Simulation summary

Formula  Space group  System  experiment  Functional  Remark  Result
Sc6Cu5Zn  Cmmm  W substituting for Sc (next to 7 Cu, 6 Sc and 1 Zn), 1 in 18  -  r²SCAN  -  length of lattice vector a 4.565 Å; b-axis length 13.70 Å; lattice constant c 6.513 Å; ⟨d⟩ from the doped site to its 14 NNs 2.898 Å; atomic volume change ΔΩ/Ω0 -1.326 %
Sn5Ge5Si6  Cm, #8  -  -  r²SCAN  -  length of lattice vector a 28.05 Å; b-axis length 4.127 Å; lattice constant c 7.205 Å; lattice parameter β (conventional cell) 104.6 °
SnGe5  C2221  Ga substituting for Ge (site 2 of 4), 1 in 20  -  r²SCAN  -  length of lattice vector a 5.819 Å; b-axis length 17.52 Å; lattice constant c 5.819 Å; ⟨d⟩ from the doped site to its 4 NNs 2.448 Å; atomic volume change ΔΩ/Ω0 -0.056 %
Cd3B2O6  P-1  -  -  r²SCAN  -  length of lattice vector a 6.132 Å; b-axis length 6.173 Å; lattice constant c 7.450 Å
chalcopyrite CuBS2  -  sodium on the copper site, site fraction 1/10  -  r²SCAN  -  length of lattice vector a 5.054 Å; lattice constant c 8.975 Å; ⟨d⟩ from the doped site to its 4 NNs 2.463 Å; atomic volume change ΔΩ/Ω0 1.935 %
As2Se3  C2/m, #12  tellurium on the arsenic site (6-fold site), site fraction 1/12  -  r²SCAN+rVV10  -  length of lattice vector a 13.69 Å; b-axis length 3.818 Å; lattice constant c 9.557 Å; ⟨d⟩ from the doped site to its 6 NNs 2.802 Å; atomic volume change ΔΩ/Ω0 2.821 %
In5GaAlP7  R3m, #160  -  -  r²SCAN  -  length of lattice vector a 4.086 Å; lattice constant c 70.25 Å
Cd3Hg4STe6  Cm, #8  lithium on the mercury site (site 4 of 4), x_Li = 25%  -  r²SCAN  -  length of lattice vector a 15.07 Å; b-axis length 4.414 Å; lattice constant c 13.96 Å; ⟨d⟩ from the doped site to its 4 NNs 2.748 Å; atomic volume change ΔΩ/Ω0 -2.604 %
ZnGa3Al12  P4/mmm, #123  germanium on the aluminum site (site 3 of 5), site fraction 1/24  -  r²SCAN  -  length of lattice vector a 3.952 Å; lattice constant c 16.54 Å; ⟨d⟩ from the doped site to its 12 NNs 2.869 Å; atomic volume change ΔΩ/Ω0 0.583 %
Zr4BTe4  C2/m, #12  -  -  PBEsol  -  length of lattice vector a 13.39 Å; b-axis length 3.746 Å; lattice constant c 9.826 Å; volumetric mass density 7.002 g/cc; average nearest-neighbor distance 2.607 Å; lattice parameter β (conventional cell) 121.5 °
Cs5CuSb2  R-3m  -  -  r²SCAN  -  length of lattice vector a 6.475 Å; lattice constant c 29.59 Å; volumetric mass density 4.506 g/cc; average nearest-neighbor distance 3.355 Å; smallest interatomic separation 2.492 Å
K2AgVSe4  Fddd, #70  arsenic on the selenium site, site fraction 1/16  -  HSE06  doubtful: a label or description may not fit the structure that was computed  length of lattice vector a 13.60 Å; b-axis length 6.026 Å; lattice constant c 13.52 Å
RuAl2  I4/mmm, #139  palladium on the aluminum site, x_Pd = 10%  -  r²SCAN  -  length of lattice vector a 3.092 Å; lattice constant c 8.686 Å; ⟨d⟩ from the doped site to its 14 NNs 2.814 Å; atomic volume change ΔΩ/Ω0 0.985 %
Ba2Ta2O7  C2/m, #12  -  -  HSE06  -  length of lattice vector a 7.929 Å; b-axis length 10.59 Å; lattice constant c 5.509 Å
Cd3ZnSn2O8  Imm2, #44  antimony on the tin site, site fraction 1/4  -  r²SCAN  -  length of lattice vector a 6.362 Å; b-axis length 6.441 Å; lattice constant c 9.283 Å; ⟨d⟩ from the doped site to its 6 NNs 2.047 Å; atomic volume change ΔΩ/Ω0 1.220 %
Ge2SeTe  Pmc21, #26  -  -  r²SCAN+rVV10  doubtful: two programs disagree under rev-vdW-DF2  length of lattice vector a 3.985 Å; b-axis length 4.589 Å; average nearest-neighbor distance 2.600 Å
AgHg2InTe4  I-42m, #121  aluminum on the mercury site, site fraction 1/8  -  r²SCAN  -  length of lattice vector a 6.596 Å; lattice constant c 12.78 Å; ⟨d⟩ from the doped site to its 4 NNs 2.658 Å; atomic volume change ΔΩ/Ω0 -0.374 %
CoSe2  -  (001) film, ≈10-Å-thick layer  -  PBEsol  -  length of lattice vector a 6.755 Å; average nearest-neighbor distance 2.277 Å; thickness between the outermost atoms 7.193 Å
RuRhZnSn  F-43m  -  -  r²SCAN  -  length of lattice vector a 6.196 Å; volumetric mass density 10.84 g/cc; average nearest-neighbor distance 2.683 Å; smallest interatomic separation 2.683 Å
perite (PbBiO2Cl)  -  -  a = 5.627, b = 12.425, c = 5.575 Å (diffraction, on the paper's own axes), density 8.16 g/cm³ (perite)  HSE06  -  length of lattice vector a 5.648 Å; b-axis length 12.61 Å; lattice constant c 5.582 Å; volumetric mass density 8.083 g/cc; average nearest-neighbor distance 2.476 Å; smallest interatomic separation 2.215 Å
PbSnPo2  R-3m, #166  -  -  r²SCAN  -  length of lattice vector a 4.658 Å; lattice constant c 22.86 Å; volumetric mass density 8.629 g/cc; average nearest-neighbor distance 3.280 Å; smallest interatomic separation 3.263 Å
ScFe8Al3  P3m1, #156  indium on the aluminum site (next to 4 Al and 12 Fe), site fraction 1/9  -  r²SCAN  -  length of lattice vector a 4.884 Å; lattice constant c 7.882 Å; ⟨d⟩ from the doped site to its 16 NNs 2.906 Å; atomic volume change ΔΩ/Ω0 1.373 %
fergusonite LuNbO4  C2/c  Dy substituting for Lu, 25% Dy  -  PBEsol  -  length of lattice vector a 6.956 Å; b-axis length 10.81 Å; lattice constant c 5.035 Å; ⟨d⟩ from the doped site to its 8 NNs 2.338 Å; atomic volume change ΔΩ/Ω0 0.932 %
CoCuP  P4/nmm, #129  -  -  r²SCAN  -  length of lattice vector a 3.354 Å; lattice constant c 6.050 Å; volumetric mass density 7.488 g/cc; average nearest-neighbor distance 2.200 Å; average distance from Cu to its 8 nearest neighbors 2.387 Å